Crystal; Symmetry; System; Functional; Result; expt.
Mo2 S1 Se3; P-3m1; +0.75% (0001) biaxial strain; DFT-LDA; volume 19.2 Å³/atom; -
Cl1 Cs1 I1 K1; R3m; +3.38% shear deformation between [1-100] and [0001]; GGA-PBE; "lowest optical phonon at the zone centre (negative if imaginary) 45.26 cm⁻¹; mean electronic relative permittivity 2.598; long-wavelength refractive index (mean over directions) 1.612"; -
Li2AuIn; F-43m; at 5 GPa; r2SCAN+SOC; theoretical band gap 0.00 eV; -
MgCdZnO3; Imm2; +3% uniaxial strain along [100]; AM05; theoretical band gap 0.80 eV; -
MgSiO3; Cm; at 10 GPa; r²SCAN; theoretical smallest direct gap 2.784 eV; MgSiO3 (enstatite, Pbca) at ambient pressure: band gap = 8.8 eV (300 K, normal-incidence specular reflectance)
WMoSe2Te2; P-6m2; +1.2% biaxial strain in the (0001) plane; rev-vdW-DF2; strain normal to the (0001) plane -0.586 %; -
GaAl6As5Sb2; R3m; +1.6% biaxial strain in the (0001) plane; PET-OMat-S (machine-learned potential); "energy relative to the unstrained cell 4.910 meV/atom; mean in-plane stress, positive in tension 1.910 GPa"; -
Cl6 Cu1 In1 Tl2; P-3m1; -; HSE; theoretical smallest direct gap 2.916 eV; -
Ti2Fe4SnC; P4/mmm; at 5 GPa; DFT-LDA; "lattice constant a 3.912 Å; lattice constant c 5.698 Å; density 8.568 g/cm³; mean distance to the nearest neighbour 2.379 Å; shortest distance from Ti to its first shell of neighbours 2.336 Å; longest distance from Ti to its first shell of neighbours 2.849 Å"; -
CsMoH3; Pm-3m; -; LAK; largest spin moment on one atom 3.497 μB; -
VAsH; Immm; on the lattice of VAsF; r²SCAN; net moment 0.04 μB/atom; -
Ba1 Ca1 Cu4 O4; I-4m2; -; MACE-MPA-0+D3(BJ) (machine-learned potential); lowest optical phonon at the zone centre (negative if imaginary) -135.5 cm⁻¹; -
Bi1 Li2 Nb1 O6; R3; +1.5% [0001] uniaxial strain; GGA-PBEsol; theoretical band gap 1.45 eV; -
C2 Fe1 Li1 O6; R32; -1.5% [0001] uniaxial strain; PET-OMat-S (machine-learned potential); "energy relative to the unstrained cell 0.860 meV/atom; uniaxial stress, positive in tension -1.864 GPa"; -
10H-SiC; P3m1; +1.2% biaxial strain in the (0001) plane; GGA-PBEsol; "lattice constant a 3.116 Å; lattice constant c 25.12 Å; density 3.153 g/cm³; mean distance to the nearest neighbour 1.893 Å; shortest distance from C to its first shell of neighbours 1.891 Å; longest distance from C to its first shell of neighbours 1.904 Å"; "unstrained SiC (10H, P3m1): a = 3.08, c = 25.18 Å; unstrained SiC (phase not stated): density = 3200 kg/m³ (filament)"
zinc blende aluminium antimonide; -; +1% (001) biaxial strain; PET-MAD-S 1.6 (machine-learned potential); volume 29.8 Å³/atom; unstrained AlSb (F-43m): volume = 28.86 Å³/atom (diffraction)